Calculated properties

According to r2SCAN meta-GGA, tetragonal Ti₅CN₄ (I4/m, tetragonal) (ε_biax = -0.8% in the (001) plane) has an a-axis lattice constant of 6.685 Å, a c lattice constant of 4.268 Å, a D_calc of 5.352 g/cc, a ⟨dNN⟩ of 2.096 Å, a distance from titanium to the closest atom in its first coordination shell of 2.090 Å and a d_max from Ti to its first coordination shell of 2.141 Å.
According to PBE+U, Y3NiO6 (Cmc21) has an a-axis lattice constant of 8.882 Å, a b of 11.14 Å and a c lattice constant of 5.426 Å.
According to DFT (PBE), orthorhombic yttrium niobate (Cmmm, orthorhombic) (pressure: 7.5 GPa) has an a-axis lattice constant of 6.860 Å, a b of 7.030 Å, a c lattice constant of 3.215 Å, a D_calc of 5.266 g/cc, a ⟨dNN⟩ of 2.013 Å and a distance from yttrium to the closest atom in its first coordination shell of 2.198 Å. Experimentally, YNbO4 (β-fergusonite, C2/c) at ambient pressure has a density of 5.57 g/cm³ (calculated from cell).
At the DFT (PBE) level, trigonal CdZn₅O₆ (P3m1, trigonal) (ε_biax = -1% in the (0001) plane) shows an a-axis lattice constant of 3.298 Å, a c lattice constant of 16.51 Å, a D_calc of 5.717 g/cc, a ⟨dNN⟩ of 2.008 Å, a distance from zinc to the closest atom in its first coordination shell of 1.972 Å and a d_max from Zn to its first coordination shell of 2.014 Å.
According to DFT (PBE), Ca2V2O5 (Pbam) (-1.2% uniaxial strain along [100]) (remark: not the ground state) has an a-axis lattice constant of 5.234 Å, a b of 10.49 Å, a c lattice constant of 3.896 Å, a D_calc of 4.067 g/cc, a ⟨dNN⟩ of 2.027 Å and a distance from oxygen to the closest atom in its first coordination shell of 1.925 Å.
At the DFT (PBEsol) level, a 2D form of Mo₂SSe₃ (uniaxial strain εxx = +3%, x ∥ shortest lattice vector) shows an a-axis lattice constant of 3.331 Å, a b of 5.558 Å, a ⟨dNN⟩ of 2.449 Å, a thickness between the outermost atoms of 3.352 Å, a distance from sulfur to the closest atom in its first coordination shell of 2.381 Å and a d_max from S to its first coordination shell of 2.412 Å.
According to PBE+U, orthorhombic InNiHfF₇ (Cmcm, orthorhombic) has an a-axis lattice constant of 6.541 Å, a b of 11.27 Å and a c lattice constant of 8.057 Å.
According to DFT (PBEsol), orthorhombic InGaP₂ (Pmmn, orthorhombic) has an a-axis lattice constant of 3.710 Å, a b of 5.293 Å, a c lattice constant of 7.502 Å, a D_calc of 5.558 g/cc and a ⟨dNN⟩ of 2.560 Å.
According to r2SCAN meta-GGA, orthorhombic CoNiGeSi (Pmm2, orthorhombic) (ε_biax = -3% in the (100) plane) has an a-axis lattice constant of 3.132 Å, a b of 3.260 Å, a c lattice constant of 4.621 Å, a D_calc of 7.686 g/cc, a ⟨dNN⟩ of 2.285 Å and a distance from cobalt to the closest atom in its first coordination shell of 2.303 Å.
According to DFT (PBE), GeHf2O6 (C222) has an a-axis lattice constant of 6.074 Å, a b of 10.19 Å, a c lattice constant of 6.570 Å and a D_calc of 4.292 g/cc.
According to r²SCAN+D3(BJ), trigonal TiSnS₃Se (P3m1, trigonal) has an a-axis lattice constant of 3.590 Å, a c lattice constant of 11.78 Å, a D_calc of 4.319 g/cc and a ⟨dNN⟩ of 2.523 Å.
According to DFT (PBEsol), tetragonal K₂CdHgBr₆ (P4/mmm, tetragonal) (pressure: 4.5 GPa) has an a-axis lattice constant of 5.255 Å, a c lattice constant of 10.58 Å, a D_calc of 4.948 g/cc and a ⟨dNN⟩ of 2.833 Å.
According to DFT-LDA, SnSi3O8 (R3m) (at 2.5 GPa) has an a-axis lattice constant of 5.370 Å, a c lattice constant of 27.22 Å, a D_calc of 2.426 g/cc, a ⟨dNN⟩ of 1.617 Å, a distance from oxygen to the closest atom in its first coordination shell of 1.573 Å and a d_max from O to its first coordination shell of 1.625 Å.
At the DFT (PBE) level, CoSe (Cmcm) shows an a-axis lattice constant of 3.626 Å, a b of 6.274 Å, a c lattice constant of 5.217 Å, a D_calc of 7.717 g/cc, a ⟨dNN⟩ of 2.463 Å and a distance from selenium to the closest atom in its first coordination shell of 2.463 Å. As measured, CoSe (phase not stated) has a density of 7.65 g/cm³ (hexagonal).
At the PBE+D3(BJ) level, monoclinic VSn₃S₆Se₂ (P2/m, monoclinic) (ε_biax = +0.8% in the (001) plane) shows an a-axis lattice constant of 6.445 Å, a b of 3.610 Å, a c lattice constant of 11.40 Å, a D_calc of 4.744 g/cc, a ⟨dNN⟩ of 2.528 Å and a distance from vanadium to the closest atom in its first coordination shell of 2.429 Å.
According to DFT (PBEsol), a sheet of SnCuO2 has an a-axis lattice constant of 3.777 Å, a ⟨dNN⟩ of 1.997 Å and a thickness between the outermost atoms of 1.524 Å.
At the DFT (PBE) level, cubic Mg₃ZnTe₄ (P4̄3m, cubic) (ε_biax = -1% in the (111) plane) shows an a-axis lattice constant of 6.402 Å, a D_calc of 4.106 g/cc, a ⟨dNN⟩ of 2.731 Å, a distance from magnesium to the closest atom in its first coordination shell of 2.796 Å, a d_max from Mg to its first coordination shell of 2.809 Å and a strain perpendicular to the (111) plane of 0.752 %.
At the DFT (PBEsol) level, paraelectric lithium niobate (ε_biax = -1% in the (112̄0) plane) shows an a-axis lattice constant of 5.153 Å, a c lattice constant of 13.50 Å, a D_calc of 4.707 g/cc, a ⟨dNN⟩ of 1.957 Å, a distance from niobium to the closest atom in its first coordination shell of 1.968 Å and a d_max from Nb to its first coordination shell of 1.979 Å. Measurements on unstrained LiNbO3 (R-3c) find a = 5.138, c = 13.499 Å (diffraction). Measurements on unstrained LiNbO3 (trigonal, R3c) find a density of 4.64 g/cm³ (X-ray density).
According to DFT (PBE), VF2Cl (P4/mmm) (+0.5% biaxial strain in the (110) plane) has an a-axis lattice constant of 3.890 Å, a c lattice constant of 4.800 Å, a D_calc of 2.843 g/cc, a ⟨dNN⟩ of 2.059 Å, a distance from chlorine to the closest atom in its first coordination shell of 2.400 Å and a d_max from Cl to its first coordination shell of 2.400 Å.
According to PBE+D3(BJ), orthorhombic ZnSnO₂ (Pmm2, orthorhombic) (pressure: 6 GPa) has an a-axis lattice constant of 5.438 Å, a b of 5.460 Å, a c lattice constant of 7.570 Å, a D_calc of 6.386 g/cc, a ⟨dNN⟩ of 2.057 Å and a distance from tin to the closest atom in its first coordination shell of 2.194 Å.
According to PBE+D3(BJ), trigonal WVS₃Se (P3m1, trigonal) (ε_biax = +0.8% in the (0001) plane) has an a-axis lattice constant of 3.203 Å, a c lattice constant of 12.07 Å, a D_calc of 6.350 g/cc, a ⟨dNN⟩ of 2.399 Å, a distance from tungsten to the closest atom in its first coordination shell of 2.416 Å and a d_max from W to its first coordination shell of 2.418 Å.
At the DFT (PBE) level, tetragonal scheelite NaO₄I (ε_biax = +1.5% in the (001) plane) shows an a-axis lattice constant of 5.514 Å, a c lattice constant of 12.04 Å, a D_calc of 3.879 g/cc, a ⟨dNN⟩ of 1.940 Å, a distance from sodium to the closest atom in its first coordination shell of 2.630 Å and a d_max from Na to its first coordination shell of 2.642 Å. Experiment gives unstrained NaO4I (I41/a) a density of 4.17 g/cm³. Experiment gives unstrained NaO4I (scheelite type, I41/a) a = 5.337, c = 11.947 Å (single crystal, X-ray diffraction).
According to DFT (PBEsol), rock-salt zirconium carbide has an a-axis lattice constant of 4.672 Å, a D_calc of 6.725 g/cc, a ⟨dNN⟩ of 2.336 Å, a distance from carbon to the closest atom in its first coordination shell of 2.336 Å and a d_max from C to its first coordination shell of 2.336 Å. Measurements on it find a = 4.69 Å (face-centred cubic) and a density of 6.63 g/cm³ (298 K).
At the DFT (PBEsol) level, Sn2P (I41/amd) (+1.5% biaxial strain in the (001) plane) shows an a-axis lattice constant of 5.565 Å, a c lattice constant of 8.994 Å, a D_calc of 6.401 g/cc, a ⟨dNN⟩ of 2.729 Å, a distance from tin to the closest atom in its first coordination shell of 2.729 Å and a d_max from Sn to its first coordination shell of 3.066 Å.
At the DFT (PBE) level, Ta2O5 (I4/mmm) (at 3 GPa) shows an a-axis lattice constant of 5.278 Å, a c lattice constant of 9.492 Å, a D_calc of 5.550 g/cc, a ⟨dNN⟩ of 1.910 Å, a distance from tantalum to the closest atom in its first coordination shell of 1.884 Å and a d_max from Ta to its first coordination shell of 1.929 Å. Measurements on Ta2O5 (phase not stated) at ambient pressure find a density of 8.2 g/cm³ (given as specific gravity).
According to r2SCAN meta-GGA, tetragonal Hf₂SnSiO₈ (I4̄m2, tetragonal) (ε_biax = +1% in the (001) plane) has an a-axis lattice constant of 6.746 Å, a c lattice constant of 6.337 Å, a D_calc of 7.277 g/cc, a ⟨dNN⟩ of 1.840 Å, a distance from tin to the closest atom in its first coordination shell of 1.917 Å and a d_max from Sn to its first coordination shell of 1.917 Å.
According to PBE+U, hexagonal Cs₂RbMn₃F₉ (P6₃/mmc, hexagonal) has an a-axis lattice constant of 6.285 Å and a c lattice constant of 15.28 Å.
According to rev-vdW-DF2, trigonal InGaSbCl (P3m1, trigonal) (pressure: 2 GPa) has an a-axis lattice constant of 3.428 Å, a c lattice constant of 19.60 Å, a D_calc of 5.689 g/cc, a ⟨dNN⟩ of 2.784 Å, a distance from chlorine to the closest atom in its first coordination shell of 2.638 Å and a d_max from Cl to its first coordination shell of 2.880 Å.
According to DFT (PBEsol), tetragonal WMoSi₄ (P4/mmm, tetragonal) (uniaxially strained by +2% along [110]) has an a-axis lattice constant of 3.227 Å, a c lattice constant of 7.798 Å, a D_calc of 8.021 g/cc, a ⟨dNN⟩ of 2.583 Å, a distance from silicon to the closest atom in its first coordination shell of 2.564 Å and a d_max from Si to its first coordination shell of 2.659 Å.
According to DFT (PBEsol), pyrite-type silicon diphosphide (Pa3̄, cubic) has an a-axis lattice constant of 5.693 Å, a D_calc of 3.241 g/cc and a ⟨dNN⟩ of 2.237 Å. When it is measured, a = 5.681 Å (diffraction).
According to DFT (PBE), trigonal ZrSiC₂ (P3m1, trigonal) (uniaxially strained by +3% along [11̄00]) has an a-axis lattice constant of 3.412 Å, a c lattice constant of 11.05 Å, a D_calc of 4.352 g/cc, a ⟨dNN⟩ of 1.991 Å, a distance from silicon to the closest atom in its first coordination shell of 1.856 Å and a d_max from Si to its first coordination shell of 2.070 Å.
At the DFT (PBE) level, tetragonal HfVO₄ (I4̄m2, tetragonal) shows an a-axis lattice constant of 3.874 Å, a c lattice constant of 10.06 Å, a D_calc of 6.451 g/cc, a ⟨dNN⟩ of 1.969 Å, a distance from oxygen to the closest atom in its first coordination shell of 1.955 Å and a d_max from O to its first coordination shell of 2.174 Å.